Simulation summary

Compound, Symmetry, Theory, Remark, Result, measured
NaBi2RhO6, No. 146, HSE06, -, theoretical minimum direct band gap 1.17 eV; theoretical E_gap with SO coupling 1.03 eV; theoretical SOC-corrected minimum direct gap 1.10 eV, -
MgTiRhGa, No. 216, HSE06, -, theoretical minimum direct band gap 1.82 eV; theoretical E_gap with SO coupling 1.12 eV, -
CsTbZnSe3, Cmcm, HSE06, 4f levels left out, theoretical minimum direct band gap 3.06 eV, -
RbKIn2Cl8, No. 82, HSE06, -, theoretical minimum direct band gap 5.05 eV; theoretical E_gap with SO coupling 5.03 eV, -
Ca3Fe2TiO8, No. 4, HSE06, -, theoretical minimum direct band gap 3.55 eV, -
C19H15N3O, No. 2, HSE06, -, theoretical minimum direct band gap 3.95 eV; theoretical E_gap with SO coupling 3.94 eV, -
LaBiF6, No. 38, HSE06, -, theoretical minimum direct band gap 6.69 eV; theoretical E_gap with SO coupling 5.56 eV; theoretical SOC-corrected minimum direct gap 5.59 eV, -
SmBi2O4Br, No. 123, HSE06, 4f levels left out, theoretical minimum direct band gap 2.82 eV; theoretical E_gap with SO coupling 2.02 eV; theoretical SOC-corrected minimum direct gap 2.67 eV, -
NaMnVSe3, No. 11, HSE06, -, theoretical minimum direct band gap 0.36 eV, -
BaMn2As2, No. 139, GW (G0W0 from r²SCAN), -, theoretical minimum direct band gap 0.92 eV; theoretical E_gap with SO coupling 0.64 eV; spectral weight of the quasiparticle peak at the VBM 0.70; CBM quasiparticle weight Z 0.74, "band gap 0.86 eV (single crystal, infrared transmission)"
PrTmS3, No. 11, HSE06, 4f levels left out, theoretical minimum direct band gap 1.39 eV, -
defect chalcopyrite ZnGa2Se4, -, HSE06, -, theoretical minimum direct band gap 2.52 eV; theoretical E_gap with SO coupling 2.37 eV; theoretical SOC-corrected minimum direct gap 2.37 eV, "band gap 2.2 eV (defect chalcopyrite, 298 K, approximate)"
RbLiRuF6, P312, HSE06, -, theoretical minimum direct band gap 2.56 eV, -
CH4MoN2O4, No. 13, HSE06, -, theoretical minimum direct band gap 4.36 eV; theoretical E_gap with SO coupling 4.22 eV, -
C6H8N2NiO4S, No. 63, HSE06, -, theoretical minimum direct band gap 3.85 eV, -
La5Ta2O12, No. 12, HSE06, -, theoretical minimum direct band gap 1.69 eV, -